Simulation summary

Task: estimate the DFT-LDA result for a tetragonal GeSc$_2$Te$_4$(100) slab (space group I$\bar{4}$m2) (film thickness 5.8 Å).
Answer: calculated band gap 0.74 eV

Task: estimate the HSE06 hybrid DFT result for orthorhombic HfMg$_3$Ni$_3$Zr$_2$ (space group Amm2).
Answer: calculated band gap 0.00 eV

Q: What does r2SCAN meta-GGA give for tetragonal N$_4$NbZr$_4$ (space group I4/m)?
A: The calculated band gap is 0.00 eV.

As measured, PrRh2Si2 (I4/mmm) has a band gap of 0 eV (a metal, no gap).
Q: What does HSE06 hybrid DFT give for PrRh2Si2 (praseodymium rhodium silicide) (space group I4/mmm, No. 139)?
A: The calculated band gap is 0.00 eV.

Q: What does r2SCAN meta-GGA give for a rhombohedral BiPSc$_2$(11$\bar{2}$0) slab (space group R$\bar{3}$m) (film thickness 5.7 Å)?
A: The calculated band gap is 0.00 eV.

Q: What does r2SCAN+D3(BJ) give for rhombohedral I$_3$Y (space group R$\bar{3}$)?
A: The calculated band gap is 3.18 eV.

Q: What does HSE06 hybrid DFT give for the (11-20) surface of In3Se (space group R-3m) (5.9 Å film)?
A: The calculated band gap is 0.00 eV.

Q: What does HSE06 hybrid DFT give for a hexagonal Co$_5$Ir(10$\bar{1}$0) slab (space group P$\bar{6}$2m) (film thickness 7.5 Å)?
A: The calculated band gap is 0.00 eV.